Relaxed structures from a DFT study of Rh on Ge's site in GeO2 (P3121)

They can include metastable forms and reference structures, such as a clean host or a free molecule. Learned potentials proposed many of the starting structures, and made any amorphous part.

A periodic cell (Ge53O108Rh, charge -1, atomic moments summing to 1.9 μB), relaxed in r2SCAN:
162
Lattice="7.4813 -4.3193 -11.3487 0 8.6387 -11.3487 7.4813 4.3193 11.3487" pbc="T T T"
O 8.038 2.435 -17.278
Ge 6.322 2.355 -16.956
O 5.707 3.945 -16.522
O 8.655 5.63 -15.637
O 3.69 5.668 -15.609
Ge 7.152 -0.01 -15.122
Ge 4.717 4.332 -15.113
Ge 9.691 4.308 -15.102
O 6.221 7.28 -14.669
O 8.622 3.024 -14.561
O 11.169 7.288 -14.646
O 8.164 0.376 -13.728
O 5.76 4.672 -13.73
O 10.74 4.674 -13.726
Ge 6.424 6.232 -13.259
Ge 8.818 1.919 -13.202
Ge 11.387 6.235 -13.243
O 8.105 6.001 -12.777
O 5.526 1.711 -12.722
O 3.116 6.116 -12.739
O 8.016 2.608 -11.785
O 5.66 6.929 -11.839
O 10.574 6.919 -11.831
Ge 8.785 -2.008 -11.381
Ge 8.895 6.696 -11.356
Ge 3.956 6.894 -11.37
Ge 6.333 2.403 -11.309
O 3.495 8.539 -10.995
O 5.701 3.98 -10.856
O 8.283 8.271 -10.86
O 13.177 8.256 -10.878
O 8.216 -0.407 -10.848
O 10.729 3.893 -10.831
O 8.352 -3.249 -10.24
O 8.691 5.639 -9.955
O 13.619 5.632 -9.954
O 3.702 5.798 -9.979
O 11.129 1.247 -9.916
O 6.152 1.328 -9.923
Ge 7.2 -0.016 -9.468
Ge 4.675 4.419 -9.481
Ge 7.275 8.637 -9.454
Ge 12.212 8.635 -9.452
Ge 9.718 4.304 -9.447
Rh 2.289 8.596 -9.443
O 8.655 2.994 -8.952
O 3.643 3.074 -8.984
O 6.237 7.301 -8.982
O 11.161 7.311 -8.956
O 6.135 -1.318 -8.948
O 0.849 7.583 -8.586
O 8.2 0.362 -8.056
O 5.691 4.719 -8.064
O 10.72 4.685 -8.044
O 8.281 9.002 -8.045
O 13.167 9.016 -8.021
O 3.547 8.724 -7.937
Ge 6.386 -2.396 -7.571
Ge 8.838 1.921 -7.563
Ge 3.85 2.006 -7.59
Ge 6.346 6.27 -7.555
Ge 11.351 6.254 -7.557
Ge 1.285 6.3 -7.487
O 8.074 -2.592 -7.12
O 5.517 1.739 -7.088
O 10.51 1.682 -7.072
O 2.98 5.976 -7.065
O 8.015 6.011 -7.052
O 13.02 6.018 -7.052
O 10.6 -1.825 -6.165
O 8.024 2.625 -6.162
O 13.003 2.61 -6.178
O 3.015 2.656 -6.175
O 5.514 6.939 -6.153
O 10.521 6.938 -6.155
O 5.587 -1.706 -6.146
Ge 8.913 -1.967 -5.696
Ge 3.907 -1.922 -5.669
Ge 1.342 2.39 -5.693
Ge 6.35 2.387 -5.674
Ge 11.337 2.373 -5.673
Ge 3.826 6.701 -5.701
Ge 8.848 6.709 -5.662
O 3.251 -0.364 -5.19
O 8.313 -0.385 -5.19
O 0.686 3.935 -5.169
O 5.717 3.945 -5.166
O 10.71 3.943 -5.181
O 3.205 8.252 -5.156
O 8.23 8.279 -5.165
O 1.155 1.295 -4.325
O 6.199 1.289 -4.301
O 11.143 1.306 -4.279
O 3.669 5.655 -4.275
O 8.667 5.652 -4.259
O 13.534 5.612 -4.221
O 6.213 9.994 -4.241
Ge 2.22 0 -3.8
Ge 7.26 -0.028 -3.816
Ge 12.2 -0.012 -3.784
Ge 4.69 4.315 -3.776
Ge 9.708 4.319 -3.776
Ge 7.252 8.664 -3.742
O 3.669 2.976 -3.276
O 8.667 2.987 -3.293
O 13.564 2.984 -3.327
O 6.193 7.344 -3.256
O 11.141 7.335 -3.269
O 8.658 11.644 -3.26
O 3.234 0.37 -2.409
O 8.236 0.356 -2.391
O 13.186 0.357 -2.367
O 5.717 4.688 -2.386
O 10.715 4.693 -2.375
O 8.3 9.019 -2.364
Ge 3.83 1.928 -1.852
Ge 8.85 1.927 -1.891
Ge 13.821 1.938 -1.926
Ge 6.35 6.247 -1.883
Ge 11.34 6.262 -1.879
Ge 8.911 10.596 -1.855
O 0.568 1.83 -1.582
O 5.521 1.699 -1.404
O 10.523 1.697 -1.4
O 3.013 5.98 -1.379
O 8.024 6.006 -1.394
O 5.584 10.336 -1.411
O 8.019 2.624 -0.499
O 13.025 2.616 -0.498
O 2.987 2.652 -0.486
O 5.518 6.895 -0.467
O 10.51 6.947 -0.478
O 8.072 11.225 -0.432
Ge 6.348 2.368 0
Ge 11.355 2.38 0.001
Ge 3.852 6.629 0.035
Ge 8.837 6.707 0.008
Ge 6.382 11.025 0.013
O 5.695 3.917 0.515
O 10.719 3.947 0.489
O 8.196 8.267 0.499
O 6.232 1.329 1.42
O 11.161 1.319 1.396
O 8.655 5.639 1.401
Ge 4.677 4.219 1.931
Ge 9.717 4.327 1.894
Ge 7.196 8.643 1.911
O 3.692 2.85 2.429
O 8.689 2.994 2.402
O 6.151 7.3 2.372
O 5.706 4.654 3.304
O 10.729 4.742 3.276
O 8.213 9.029 3.291
Ge 3.958 1.738 3.803
Ge 8.889 1.938 3.804
Ge 6.333 6.231 3.764
O 8.013 6.018 4.246
O 5.661 1.72 4.277
O 10.569 1.709 4.274
O 8.102 2.634 5.226
Ge 6.418 2.409 5.702
O 5.762 3.97 6.182

A periodic cell (Ge53O108Rh, charge +1), relaxed in r2SCAN:
162
Lattice="7.4813 -4.3193 -11.3487 0 8.6387 -11.3487 7.4813 4.3193 11.3487" pbc="T T T"
O 7.993 2.542 -17.423
Ge 6.292 2.35 -16.97
O 5.712 3.942 -16.518
O 6.132 1.286 -15.576
O 3.672 5.659 -15.616
O 8.672 5.656 -15.603
Ge 7.216 -0.026 -15.117
Ge 4.703 4.326 -15.116
Ge 9.719 4.323 -15.126
O 6.203 7.309 -14.664
O 8.676 2.994 -14.64
O 11.182 7.312 -14.648
O 8.236 0.351 -13.727
O 5.744 4.685 -13.731
O 10.754 4.682 -13.744
Ge 6.435 6.238 -13.287
Ge 8.863 1.922 -13.248
Ge 11.373 6.255 -13.248
O 3.05 5.929 -12.82
O 8.091 6 -12.762
O 5.546 1.681 -12.748
O 5.584 6.928 -11.88
O 8.047 2.596 -11.832
O 10.562 6.943 -11.838
Ge 3.925 6.596 -11.461
Ge 6.371 2.362 -11.346
Ge 8.89 6.704 -11.347
O 3.141 8.192 -11.037
O 5.721 3.933 -10.857
O 10.72 3.963 -10.876
O 8.237 8.268 -10.874
O 8.285 -0.498 -10.803
O 13.25 8.28 -10.843
O 6.211 1.282 -9.959
O 11.163 1.344 -9.972
O 8.672 5.645 -9.951
O 3.701 5.691 -9.962
O 8.768 -3.127 -9.868
O 13.684 5.663 -9.928
Ge 4.72 4.312 -9.454
Ge 9.709 4.306 -9.466
Ge 7.232 8.641 -9.471
Ge 12.212 8.634 -9.451
Ge 7.244 -0.049 -9.447
Rh 2.437 8.399 -9.369
O 6.205 -1.384 -8.961
O 3.665 2.997 -8.968
O 8.669 2.974 -8.977
O 6.176 7.312 -8.989
O 11.174 7.291 -8.986
O 0.991 7.48 -8.746
O 5.713 4.696 -8.054
O 10.723 4.67 -8.066
O 3.5 9.002 -8.052
O 8.224 9.003 -8.056
O 8.242 0.345 -8.046
O 13.202 8.973 -8.027
Ge 3.861 1.928 -7.567
Ge 8.863 1.923 -7.57
Ge 11.346 6.24 -7.578
Ge 6.373 6.258 -7.583
Ge 6.376 -2.426 -7.546
Ge 1.293 6.173 -7.477
O 8.057 -2.652 -7.057
O 5.538 1.698 -7.089
O 10.537 1.685 -7.076
O 8.039 6.014 -7.086
O 13.018 5.995 -7.064
O 3.018 6.121 -7.147
O 5.56 -1.712 -6.152
O 3.034 2.634 -6.173
O 8.039 2.623 -6.172
O 13.025 2.626 -6.165
O 10.535 6.939 -6.173
O 5.526 6.961 -6.2
O 10.527 -1.683 -6.142
Ge 3.878 -1.936 -5.68
Ge 8.844 -1.927 -5.656
Ge 1.367 2.373 -5.672
Ge 6.364 2.391 -5.69
Ge 11.351 2.387 -5.674
Ge 3.865 6.717 -5.695
Ge 8.862 6.701 -5.68
O 3.24 -0.369 -5.195
O 8.232 -0.35 -5.19
O 0.731 3.946 -5.192
O 5.722 3.958 -5.209
O 10.718 3.956 -5.192
O 3.214 8.279 -5.211
O 8.217 8.268 -5.202
O 1.193 1.321 -4.263
O 6.169 1.342 -4.28
O 11.174 1.337 -4.265
O 3.652 5.63 -4.324
O 8.666 5.647 -4.278
O 6.178 9.97 -4.276
Ge 2.235 -0.016 -3.787
Ge 7.225 0.026 -3.787
Ge 12.222 0.016 -3.766
Ge 4.713 4.317 -3.807
Ge 9.708 4.316 -3.788
Ge 7.203 8.62 -3.802
O 13.697 2.939 -3.267
O 3.676 2.985 -3.302
O 8.671 2.982 -3.298
O 6.157 7.292 -3.318
O 11.156 7.306 -3.285
O 8.658 11.626 -3.281
O 3.268 0.341 -2.396
O 13.234 0.343 -2.356
O 8.239 0.365 -2.383
O 5.715 4.682 -2.401
O 10.72 4.674 -2.385
O 8.205 8.977 -2.391
Ge 3.906 1.913 -1.921
Ge 8.879 1.932 -1.893
Ge 13.882 1.9 -1.851
Ge 6.361 6.243 -1.91
Ge 11.356 6.237 -1.891
Ge 8.839 10.539 -1.906
O 5.578 1.675 -1.427
O 10.551 1.69 -1.404
O 3.061 6.013 -1.426
O 8.033 5.993 -1.422
O 5.567 10.337 -1.405
O 0.583 1.604 -1.344
O 3.108 2.544 -0.472
O 8.056 2.621 -0.488
O 13.049 2.612 -0.468
O 5.552 6.947 -0.504
O 10.531 6.934 -0.491
O 8.075 11.2 -0.453
Ge 1.453 2.267 0.043
Ge 6.38 2.381 -0.017
Ge 11.368 2.382 0.002
Ge 3.873 6.722 -0.027
Ge 8.856 6.678 -0.019
Ge 6.375 11.028 0.002
O 5.736 3.948 0.461
O 10.729 3.95 0.485
O 8.221 8.251 0.467
O 6.166 1.315 1.38
O 11.171 1.322 1.403
O 8.664 5.638 1.395
Ge 4.733 4.342 1.854
Ge 9.711 4.309 1.883
Ge 7.192 8.598 1.852
O 3.671 3.016 2.363
O 8.669 2.98 2.376
O 6.154 7.282 2.369
O 8.237 8.959 3.246
O 5.719 4.675 3.28
O 10.715 4.681 3.289
Ge 8.874 1.928 3.779
Ge 3.929 2.067 3.811
Ge 6.355 6.239 3.786
O 10.548 1.684 4.265
O 5.586 1.768 4.275
O 8.029 6.005 4.27
O 8.08 2.631 5.196
Ge 6.413 2.419 5.705
O 5.755 3.977 6.177

A periodic cell (Ge53O108Rh, charge +3, atomic moments summing to 1.8 μB), relaxed in r2SCAN:
162
Lattice="7.4813 -4.3193 -11.3487 0 8.6387 -11.3487 7.4813 4.3193 11.3487" pbc="T T T"
O 5.865 4.721 -19.495
O 8.011 2.433 -17.505
Ge 6.312 2.405 -16.99
O 5.819 3.995 -16.487
O 8.634 5.582 -15.813
O 3.76 5.729 -15.667
O 6.267 1.331 -15.556
Ge 7.259 -0.028 -15.174
Ge 9.697 4.311 -15.232
Ge 4.747 4.386 -15.118
O 8.708 2.899 -14.753
O 11.26 7.188 -14.674
O 6.185 7.352 -14.703
O 10.61 4.631 -13.76
O 8.349 0.323 -13.692
O 5.692 4.782 -13.687
Ge 8.896 2.097 -13.213
Ge 11.362 6.15 -13.245
Ge 6.335 6.364 -13.242
O 5.579 1.773 -12.786
O 8.01 6.073 -12.785
O 3.08 6.272 -12.656
Ge 8.833 -0.967 -12.323
O 7.994 2.777 -11.893
O 10.554 6.888 -11.87
O 5.577 7.136 -11.837
Ge 6.31 2.54 -11.377
Ge 8.871 6.72 -11.387
Ge 3.917 6.98 -11.277
O 8.331 -0.112 -10.913
O 5.697 4.116 -10.915
O 13.145 8.164 -10.904
O 8.333 8.31 -10.865
O 10.776 3.871 -10.843
O 3.48 8.7 -10.817
O 8.086 -3.516 -10.318
O 6.159 1.447 -9.991
O 8.687 5.641 -9.998
O 11.1 1.142 -9.939
O 3.726 5.929 -9.871
O 13.752 5.638 -9.821
O 0.917 8.376 -9.629
Ge 7.23 0.132 -9.536
Ge 9.732 4.328 -9.486
Ge 4.714 4.508 -9.497
Ge 12.23 8.643 -9.472
Ge 7.377 8.674 -9.426
O 6.298 -1.307 -9.133
O 3.693 3.14 -9.056
O 8.706 2.98 -9.016
O 6.289 7.376 -8.954
O 11.184 7.343 -8.928
O 3.349 0.448 -8.118
O 8.249 0.395 -8.126
O 10.739 4.685 -8.081
O 5.753 4.752 -8.094
O 8.409 9.018 -8.033
O 3.472 8.924 -7.907
Ge 6.467 -2.325 -7.694
Ge 3.955 2.044 -7.7
Ge 8.913 1.946 -7.602
Ge 11.347 6.246 -7.559
Ge 6.438 6.285 -7.579
O 8.221 -2.526 -7.332
O 10.575 1.663 -7.094
O 5.595 1.793 -7.137
O 8.092 6.012 -7.061
O 13.005 5.966 -7.009
O 5.828 10.288 -6.941
O 3.022 5.707 -6.832
Ge 1.34 5.294 -6.674
O 3.008 2.718 -6.341
O 5.721 -1.664 -6.234
O 8.119 2.647 -6.196
O 13.061 2.554 -6.189
O 5.554 6.978 -6.211
O 10.659 -1.684 -6.121
O 10.573 6.945 -6.139
Ge 8.934 -1.925 -5.793
Ge 1.435 2.211 -5.797
Ge 4.036 -1.854 -5.709
Ge 11.382 2.339 -5.675
Ge 6.441 2.436 -5.726
Ge 8.902 6.702 -5.65
Ge 3.944 6.657 -5.629
O 8.286 -0.385 -5.268
O 0.875 3.978 -5.294
O 3.254 8.232 -5.25
O 3.381 -0.297 -5.173
O 10.809 3.924 -5.178
O 5.819 4.016 -5.244
O 8.253 8.258 -5.155
O 11.231 1.255 -4.286
O 1.307 1.367 -4.279
O 6.258 1.358 -4.34
O 8.72 5.631 -4.261
O 3.804 5.691 -4.155
O 6.359 10.006 -4.128
Ge 7.275 0.003 -3.861
Ge 12.258 -0.09 -3.815
Ge 2.333 -0.011 -3.779
Ge 4.854 4.318 -3.803
Ge 9.772 4.304 -3.794
Ge 7.339 8.605 -3.687
O 3.823 2.935 -3.436
O 13.758 2.922 -3.435
O 8.743 2.958 -3.334
O 11.214 7.334 -3.344
O 8.713 11.674 -3.276
O 6.245 7.313 -3.21
O 8.283 0.335 -2.447
O 13.267 0.296 -2.4
O 5.821 4.624 -2.363
O 10.801 4.693 -2.409
O 3.239 0.42 -2.327
O 8.426 8.994 -2.346
Ge 13.802 1.893 -1.967
Ge 3.97 1.974 -1.963
Ge 8.914 1.896 -1.936
Ge 11.372 6.283 -1.929
Ge 8.893 10.62 -1.857
Ge 6.421 6.199 -1.848
O 0.555 1.895 -1.512
O 10.582 1.659 -1.425
O 8.099 5.991 -1.383
O 5.565 1.627 -1.349
O 2.995 5.93 -1.315
O 5.513 10.115 -1.329
O 3.029 2.92 -0.757
O 13.029 2.683 -0.609
O 8.098 2.618 -0.541
O 10.572 6.992 -0.524
O 7.975 11.236 -0.489
O 5.554 6.821 -0.441
Ge 6.456 2.346 -0.001
Ge 11.373 2.404 -0.037
Ge 8.917 6.715 0.001
Ge 6.322 10.905 0.026
Ge 3.896 6.599 0.077
O 10.756 3.975 0.446
O 5.712 3.878 0.459
O 8.216 8.255 0.501
O 11.248 1.377 1.392
O 8.733 5.675 1.415
O 6.326 1.372 1.462
Rh 2.489 0.796 1.932
Ge 4.686 4.138 1.856
Ge 9.782 4.34 1.872
Ge 7.203 8.517 1.914
O 3.789 2.651 2.395
O 8.75 3.023 2.411
O 6.146 7.174 2.352
O 5.63 4.53 3.302
O 8.287 8.701 3.314
Ge 6.3 6.103 3.75
Ge 9.027 1.955 3.79
Ge 4.16 1.857 3.998
O 10.728 1.795 4.211
O 7.979 5.829 4.26
O 8.285 2.635 5.256
Ge 6.642 2.382 5.813
O 5.872 3.924 6.18

A periodic cell (Ge53O108Rh, charge -3), relaxed in r2SCAN with forces of up to 0.10 eV/Å left:
162
Lattice="7.4813 -4.3193 -11.3487 0 8.6387 -11.3487 7.4813 4.3193 11.3487" pbc="T T T"
O 8.003 5.925 -18.358
O 8.088 2.51 -17.523
Ge 6.442 2.329 -17.047
O 5.766 3.894 -16.536
O 6.162 1.302 -15.618
O 3.69 5.604 -15.628
O 8.724 5.627 -15.601
Ge 4.752 4.28 -15.15
Ge 7.21 -0.012 -15.1
Ge 9.764 4.301 -15.072
O 8.656 3.004 -14.602
O 6.145 7.293 -14.614
O 11.14 7.322 -14.611
O 8.235 0.362 -13.712
O 5.694 4.682 -13.711
O 10.599 4.736 -13.567
Ge 8.877 1.924 -13.231
Ge 6.254 6.265 -13.171
Ge 11.308 6.29 -13.181
O 5.529 1.663 -12.737
O 7.94 6.031 -12.701
O 3.009 6.101 -12.609
O 8.041 2.591 -11.82
O 5.447 6.976 -11.786
O 10.462 7.027 -11.812
Ge 11.375 2.478 -11.354
Ge 6.371 2.342 -11.337
Ge 8.796 6.729 -11.33
Ge 13.839 6.739 -11.314
Ge 3.763 6.867 -11.17
O 8.227 -0.465 -10.873
O 5.73 3.911 -10.872
O 10.708 4.032 -10.855
O 8.174 8.303 -10.853
O 13.126 8.289 -10.868
O 3.287 8.459 -10.655
O 6.2 1.272 -9.947
O 11.232 1.478 -9.918
O 3.717 5.659 -9.863
O 8.638 5.665 -9.925
O 13.61 5.655 -9.948
O 8.64 -3.081 -9.838
Ge 7.254 -0.071 -9.476
Ge 4.749 4.314 -9.456
Ge 7.153 8.673 -9.459
Ge 9.693 4.34 -9.444
Ge 12.159 8.644 -9.442
O 1.225 6.94 -9.132
O 3.719 2.965 -8.967
O 8.673 2.987 -8.965
O 6.163 7.307 -8.98
O 6.157 -1.336 -8.923
O 11.121 7.314 -8.94
Rh 2.418 8.634 -8.853
O 8.226 0.351 -8.055
O 5.842 4.643 -8.11
O 8.197 9.027 -8.08
O 10.684 4.699 -8.029
O 13.148 8.994 -8.027
Ge 3.888 1.92 -7.556
Ge 8.863 1.913 -7.571
Ge 1.601 6.16 -7.579
Ge 6.343 6.245 -7.569
Ge 6.369 -2.422 -7.548
Ge 11.343 6.258 -7.539
O 2.837 7.646 -7.258
O 5.563 1.684 -7.072
O 10.539 1.705 -7.077
O 8.029 6.041 -7.074
O 13.001 5.982 -7.06
O 2.967 5.317 -6.707
O 10.551 -1.79 -6.302
O 5.512 -1.721 -6.163
O 8.048 2.596 -6.16
O 13.037 2.65 -6.17
O 5.479 6.893 -6.205
O 3.087 2.49 -6.099
O 10.515 6.955 -6.141
Ge 3.73 6.716 -5.828
Ge 3.844 -1.954 -5.668
Ge 8.939 -1.996 -5.685
Ge 1.385 2.4 -5.675
Ge 6.37 2.374 -5.659
Ge 11.372 2.384 -5.678
Ge 8.835 6.728 -5.667
O 3.235 -0.38 -5.182
O 8.255 -0.436 -5.176
O 5.768 3.943 -5.17
O 10.724 3.949 -5.179
O 8.226 8.305 -5.19
O 0.734 3.934 -5.145
O 3.49 8.262 -4.906
O 1.172 1.331 -4.275
O 6.199 1.279 -4.285
O 11.168 1.344 -4.263
O 8.666 5.653 -4.271
O 6.13 10.003 -4.339
O 3.772 5.789 -4.218
Ge 7.227 -0.063 -3.794
Ge 2.237 0.027 -3.779
Ge 12.199 -0.008 -3.783
Ge 9.706 4.319 -3.787
Ge 4.714 4.4 -3.814
Ge 7.196 8.715 -3.81
O 3.704 3.035 -3.309
O 8.664 2.986 -3.301
O 11.167 7.29 -3.292
O 6.214 7.351 -3.309
O 8.719 11.622 -3.313
O 13.656 2.981 -3.235
O 3.262 0.405 -2.394
O 8.22 0.352 -2.386
O 13.22 0.36 -2.389
O 5.771 4.71 -2.407
O 10.699 4.685 -2.372
O 8.22 9.064 -2.406
Ge 8.829 1.926 -1.895
Ge 3.858 1.989 -1.895
Ge 6.37 6.287 -1.918
Ge 11.341 6.25 -1.878
Ge 8.857 10.618 -1.864
Ge 13.892 1.903 -1.848
O 0.59 1.667 -1.364
O 10.502 1.688 -1.396
O 5.542 1.751 -1.42
O 3.065 6.041 -1.369
O 8.038 6.059 -1.386
O 5.496 10.358 -1.355
O 7.964 11.382 -0.561
O 8.017 2.645 -0.502
O 13.01 2.595 -0.475
O 3.037 2.674 -0.507
O 5.554 7.02 -0.532
O 10.523 6.959 -0.484
Ge 11.335 2.377 0
Ge 6.332 2.451 -0.008
Ge 8.84 6.772 0.017
Ge 1.437 2.226 0.13
O 5.744 4.031 0.486
O 10.702 3.954 0.47
O 8.222 8.34 0.498
O 11.122 1.345 1.419
O 6.153 1.388 1.39
O 8.681 5.687 1.406
Ge 9.708 4.34 1.881
Ge 4.728 4.402 1.904
Ge 7.272 8.743 1.957
O 8.658 3.017 2.367
O 3.604 3.181 2.363
O 6.194 7.375 2.351
O 10.743 4.676 3.269
O 5.793 4.754 3.269
O 8.205 8.895 3.415
Ge 3.692 1.746 3.474
Ge 8.788 1.964 3.784
Ge 6.401 6.328 3.75
O 5.426 1.694 4.111
O 10.454 1.702 4.297
O 8.052 6.017 4.277
O 7.899 2.636 5.14
Ge 6.185 2.363 5.535
O 5.655 3.946 6.124

A periodic cell (Ge53O108Rh, charge -2, atomic moments summing to 0.9 μB), relaxed in r2SCAN:
162
Lattice="7.4813 -4.3193 -11.3487 0 8.6387 -11.3487 7.4813 4.3193 11.3487" pbc="T T T"
O 8.07 2.517 -17.347
Ge 6.368 2.389 -16.99
O 5.729 3.964 -16.522
O 8.676 5.559 -15.697
O 3.693 5.682 -15.624
Ge 7.148 0.005 -15.127
Ge 9.698 4.244 -15.133
Ge 4.72 4.342 -15.124
O 6.225 7.255 -14.656
O 11.157 7.283 -14.665
O 8.608 2.985 -14.575
O 8.119 0.38 -13.702
O 5.694 4.693 -13.699
O 10.698 4.663 -13.732
Ge 11.344 6.226 -13.259
Ge 8.792 1.917 -13.184
Ge 6.312 6.266 -13.186
O 5.509 1.74 -12.723
O 8.005 6 -12.74
O 3.072 6.271 -12.671
O 10.519 6.921 -11.862
O 7.99 2.642 -11.787
O 5.568 6.998 -11.79
Ge 8.781 -1.911 -11.433
Ge 8.846 6.7 -11.36
Ge 13.825 6.737 -11.36
Ge 11.329 2.326 -11.315
Ge 6.303 2.453 -11.31
Ge 3.835 7.202 -11.319
O 8.159 -0.338 -10.867
O 5.692 4.037 -10.874
O 8.272 8.284 -10.851
O 13.111 8.279 -10.908
O 10.728 3.912 -10.829
O 8.416 -3.223 -10.352
O 13.622 5.684 -9.958
O 3.729 5.949 -9.959
O 11.154 1.264 -9.916
O 6.114 1.376 -9.923
O 8.687 5.659 -9.941
Rh 2.355 8.485 -9.772
Ge 7.165 0.031 -9.472
Ge 4.669 4.541 -9.513
Ge 12.187 8.661 -9.459
Ge 9.72 4.326 -9.444
Ge 7.301 8.666 -9.422
O 6.121 -1.293 -8.959
O 8.662 3.012 -8.952
O 3.644 3.179 -8.999
O 11.144 7.334 -8.95
O 6.257 7.355 -8.919
O 0.997 7.54 -8.71
O 3.57 8.684 -8.176
O 8.174 0.391 -8.061
O 3.285 0.505 -8.121
O 5.729 4.741 -8.098
O 13.179 9.03 -8.05
O 10.729 4.705 -8.044
O 8.356 9.022 -8.05
Ge 6.39 -2.378 -7.591
Ge 8.836 1.939 -7.562
Ge 3.873 2.092 -7.625
Ge 11.358 6.276 -7.553
Ge 1.382 6.343 -7.526
Ge 6.366 6.275 -7.533
O 8.078 -2.59 -7.169
O 10.512 1.695 -7.08
O 5.532 1.788 -7.115
O 13.032 6.049 -7.068
O 3.02 5.888 -7.006
O 8.045 6.024 -7.049
O 10.631 -1.955 -6.234
O 8.03 2.637 -6.156
O 13.016 2.624 -6.191
O 3.038 2.685 -6.18
O 5.611 -1.697 -6.149
O 5.542 6.85 -6.086
O 10.537 6.949 -6.141
Ge 8.952 -2.026 -5.742
Ge 3.928 -1.895 -5.671
Ge 1.36 2.431 -5.715
Ge 6.356 2.366 -5.664
Ge 11.352 2.376 -5.683
Ge 3.869 6.536 -5.605
Ge 8.862 6.718 -5.649
O 8.379 -0.45 -5.182
O 3.239 -0.341 -5.241
O 10.724 3.942 -5.18
O 0.708 3.963 -5.156
O 5.697 3.876 -5.076
O 3.258 8.12 -5.127
O 8.239 8.282 -5.148
O 6.233 1.199 -4.354
O 11.158 1.298 -4.299
O 8.677 5.648 -4.256
O 13.568 5.645 -4.258
O 6.213 9.995 -4.255
O 3.667 5.493 -4.194
Ge 7.298 -0.09 -3.827
Ge 2.21 0.027 -3.845
Ge 12.206 -0.031 -3.81
Ge 9.716 4.312 -3.779
Ge 7.259 8.682 -3.727
Ge 4.662 4.124 -3.644
O 8.68 2.975 -3.301
O 13.526 3.018 -3.345
O 11.138 7.338 -3.298
O 8.634 11.655 -3.341
O 6.192 7.367 -3.247
O 3.753 2.743 -3.118
O 3.205 0.265 -2.434
O 8.266 0.338 -2.404
O 13.204 0.36 -2.409
O 10.718 4.703 -2.379
O 8.312 9.07 -2.361
O 5.746 4.663 -2.344
Ge 13.81 1.954 -1.957
Ge 8.864 1.912 -1.901
Ge 6.334 6.244 -1.893
Ge 11.326 6.284 -1.892
Ge 8.9 10.677 -1.888
Ge 3.853 1.673 -1.568
O 0.558 1.905 -1.637
O 5.634 1.739 -1.411
O 10.546 1.696 -1.421
O 2.988 5.999 -1.365
O 8.018 6.055 -1.404
O 5.535 10.326 -1.411
O 8.095 2.632 -0.486
O 13.022 2.609 -0.512
O 2.951 2.827 -0.547
O 5.506 6.915 -0.484
O 10.499 6.981 -0.498
O 8.005 11.323 -0.502
O 3.791 0.395 0.041
Ge 6.418 2.389 0.016
Ge 11.351 2.396 -0.012
Ge 8.824 6.762 -0.004
O 5.756 3.942 0.521
O 10.734 3.975 0.466
O 8.194 8.321 0.5
O 11.142 1.356 1.401
O 8.658 5.674 1.376
O 6.314 1.404 1.478
Ge 4.711 4.236 1.916
Ge 9.739 4.379 1.872
Ge 7.212 8.709 1.924
O 3.714 2.884 2.41
O 8.721 3.049 2.406
O 6.156 7.362 2.366
O 5.735 4.691 3.288
O 8.216 9.07 3.314
Ge 3.969 1.654 3.681
Ge 6.352 6.271 3.738
Ge 8.919 1.975 3.793
O 5.66 1.647 4.242
O 8.038 6.088 4.205
O 10.599 1.745 4.262
O 8.08 2.64 5.196
Ge 6.396 2.374 5.657
O 5.731 3.935 6.135
O 8.61 5.62 6.963
